Calculated properties

1. ZnCdO2 in P4/mmm: r²SCAN+rVV10 density 7.297 g/cm³, mean distance to the nearest neighbour 2.103 Å, lattice constant a 3.942 Å, lattice constant c 3.073 Å, mean distance from the Zn site to its 4 nearest neighbours 1.971 Å
2. SnSrBr2I2 in R3m: rev-vdW-DF2 density 4.386 g/cm³, mean distance to the nearest neighbour 3.107 Å, lattice constant a 4.537 Å, lattice constant c 39.50 Å, mean distance from the Sr site to its 6 nearest neighbours 3.153 Å
3. CuCo in Cmmm: PBE density 8.846 g/cm³, mean distance to the nearest neighbour 2.438 Å, lattice constant a 2.636 Å, lattice constant b 4.103 Å, lattice constant c 4.252 Å, mean distance from the Co site to its 14 nearest neighbours 2.632 Å
4. Cu4S3Se in P3m1: PBE density 4.781 g/cm³, mean distance to the nearest neighbour 2.273 Å, lattice constant a 3.732 Å, lattice constant c 24.72 Å, mean distance from the Cu site to its 4 nearest neighbours 2.299 Å
5. Sn2SbI in P-6m2: PBEsol density 6.166 g/cm³, mean distance to the nearest neighbour 3.139 Å, lattice constant a 4.282 Å, lattice constant c 8.243 Å, mean distance from the I site to its 6 nearest neighbours 3.398 Å
6. AlB2As2P in P3m1: PBEsol density 4.082 g/cm³, mean distance to the nearest neighbour 2.114 Å, lattice constant a 3.467 Å, lattice constant c 17.93 Å, mean distance from the As site to its first shell of neighbours 2.235 Å
7. RuHfPb2O6 in P4/mmm: r2SCAN density 9.881 g/cm³, mean distance to the nearest neighbour 2.163 Å, lattice constant a 4.054 Å, lattice constant c 8.079 Å, mean distance from the Ru site to its 6 nearest neighbours 2.005 Å
8. rock-salt InAs in Fm-3m: PBEsol density 7.009 g/cm³, mean distance to the nearest neighbour 2.822 Å, lattice constant a 5.644 Å, mean distance from the In site to its 6 nearest neighbours 2.822 Å; vs measured: InAs (F-43m): density = 5.655 g/cm³ (single crystal, 293 K)
9. cubic LaAlO3 in Pm-3m, +1.6% biaxial strain in the (001) plane: LDA density 6.627 g/cm³, mean distance to the nearest neighbour 2.032 Å, shortest distance from La to its first shell of neighbours 2.655 Å, longest distance from La to its first shell of neighbours 2.690 Å, strain normal to the (001) plane -1.105 %; vs measured: unstrained LaAlO3 (pseudocubic perovskite, R-3c): density = 6.51 g/cm³ (single crystal, 298 K)
10. Ga2TeSe in P-3m1, ordering with P-3m1 symmetry, 10% of pairs unlike: PBE+D3(BJ) density 5.274 g/cm³, mean distance to the nearest neighbour 2.517 Å
11. SnCo2Ag in F-43m: PBE density 9.381 g/cm³, mean distance to the nearest neighbour 2.705 Å, lattice constant a 6.248 Å, mean distance from the Co site to its 8 nearest neighbours 2.705 Å
12. Mo3SiO4 in Imm2: PBEsol density 7.252 g/cm³, mean distance to the nearest neighbour 2.150 Å, lattice constant a 2.691 Å, lattice constant b 13.54 Å, lattice constant c 4.775 Å, mean distance from the Mo site to its first shell of neighbours 2.154 Å
13. ScLa2O2 in I4/mmm: r2SCAN (remark: doubtful: a missing or small moment may come from starting with too little spin, or none) density 4.251 g/cm³, mean distance to the nearest neighbour 2.691 Å, lattice constant a 4.021 Å, lattice constant c 17.14 Å, mean distance from the Sc site to its 20 nearest neighbours 4.366 Å
14. 2H-ZnS: PBE density 4.005 g/cm³, mean distance to the nearest neighbour 2.357 Å, lattice constant a 3.846 Å, lattice constant c 6.307 Å, shortest distance from Zn to another atom 2.357 Å; vs measured: density = 4.09 g/cm³ (wurtzite 2H, X-ray density), a = 3.85, c = 6.29 Å (wurtzite)
15. TaGe in F-43m: PBE density 8.378 g/cm³, mean distance to the nearest neighbour 2.537 Å, lattice constant a 5.858 Å, mean distance from the Ta site to its 4 nearest neighbours 2.537 Å
16. rock-salt InSe in Fm-3m: PBE+D3(BJ) density 6.461 g/cm³, mean distance to the nearest neighbour 2.920 Å, lattice constant a 5.841 Å, shortest distance from In to another atom 2.920 Å; vs measured: InSe (rhombohedral, R3m): density = 5.59 g/cm³
17. VNbC in P3m1: PBE density 6.847 g/cm³, mean distance to the nearest neighbour 2.097 Å, lattice constant a 3.029 Å, lattice constant c 4.758 Å, mean distance from the Nb site to its 3 nearest neighbours 2.178 Å
18. rock-salt GeC: LDA density 7.019 g/cm³, mean distance to the nearest neighbour 2.155 Å, lattice constant a 4.311 Å, shortest distance from Ge to another atom 2.155 Å
19. cubic GeTe: PBEsol density 6.454 g/cm³, mean distance to the nearest neighbour 2.953 Å, lattice constant a 5.907 Å, mean distance from the Ge site to its 6 nearest neighbours 2.953 Å; vs measured: density = 6.16 g/cm³ (cubic, 298 K), a = 6.01 Å (β, rock-salt, high-temperature phase, stable above 630-700 K)
20. VLi2Se2 in Fmm2: PBEsol density 3.700 g/cm³, mean distance to the nearest neighbour 2.503 Å, lattice constant a 8.124 Å, lattice constant b 8.387 Å, lattice constant c 11.74 Å
21. anatase-type ZrO2 in I41/amd: r2SCAN density 4.741 g/cm³, mean distance to the nearest neighbour 2.074 Å, lattice constant a 4.015 Å, lattice constant c 10.71 Å, shortest distance from Zr to another atom 2.074 Å; vs measured: ZrO2 (monoclinic, P21/c): density = 5.89 g/cm³ (298 K)
22. YLiCs2Cl6 in P4/mmm, ordering with P4/mmm symmetry, 67% of pairs unlike: r2SCAN density 3.242 g/cm³, mean distance to the nearest neighbour 2.840 Å; vs measured: YLiCs2Cl6 (Fm-3m): density = 3.31 g/cm³
23. HfGeSiSe6 in P2: PBE density 3.627 g/cm³, mean distance to the nearest neighbour 2.359 Å, lattice constant a 6.939 Å, lattice constant b 7.868 Å, lattice constant c 7.131 Å, β of the conventional cell 117.7 °
24. GeSn2N4 in P21/m: LDA density 5.852 g/cm³, mean distance to the nearest neighbour 1.910 Å, lattice constant a 8.456 Å, lattice constant b 3.286 Å, lattice constant c 8.542 Å, β of the conventional cell 118.9 °
25. CuZrHfP in P21/m: PBE density 8.936 g/cm³, mean distance to the nearest neighbour 2.522 Å, lattice constant a 5.276 Å, lattice constant b 3.640 Å, lattice constant c 7.516 Å, β of the conventional cell 110.3 °
26. NbPt2SeTe5 in P3m1: PBE+D3(BJ) density 9.121 g/cm³, mean distance to the nearest neighbour 2.691 Å, lattice constant a 3.916 Å, lattice constant c 16.45 Å, mean distance from the Nb site to its 6 nearest neighbours 2.763 Å
27. cubic TiBaO3 in Pm-3m: PBEsol density 6.179 g/cm³, mean distance to the nearest neighbour 2.151 Å, lattice constant a 3.972 Å, mean distance from the Ba site to its 8 nearest neighbours 2.809 Å; vs measured: density = 6 g/cm³ (cubic perovskite, approximate), a = 4.007 Å (diffraction)
28. B2 AlRu in Pm-3m, ε_biax = -1.5% in the (001) plane: PBEsol density 8.193 g/cm³, mean distance to the nearest neighbour 2.565 Å, shortest distance from Ru to its first shell of neighbours 2.565 Å, longest distance from Ru to its first shell of neighbours 2.565 Å, strain normal to the (001) plane 1.467 %; vs measured: unstrained AlRu (B2, Pm-3m): density = 7.95 g/cm³
29. PbHfO3 in P4mm: PBEsol density 10.20 g/cm³, mean distance to the nearest neighbour 2.137 Å, lattice constant a 4.107 Å, lattice constant c 4.185 Å, shortest distance from Pb to another atom 2.567 Å
30. Sn2SeCTe5 in P3m1: rVV10 density 6.059 g/cm³, mean distance to the nearest neighbour 2.891 Å, lattice constant a 4.182 Å, lattice constant c 17.49 Å, mean distance from the Sn site to its first shell of neighbours 3.172 Å
31. PdFeB2 in Imma: PBEsol density 8.569 g/cm³, mean distance to the nearest neighbour 1.991 Å, lattice constant a 2.990 Å, lattice constant b 3.162 Å, lattice constant c 15.08 Å, mean distance from the Pd site to its 7 nearest neighbours 2.271 Å
32. NbTaCSi in R3m: PBE density 9.164 g/cm³, mean distance to the nearest neighbour 2.326 Å, lattice constant a 3.163 Å, lattice constant c 19.70 Å, mean distance from the Nb site to its 3 nearest neighbours 2.187 Å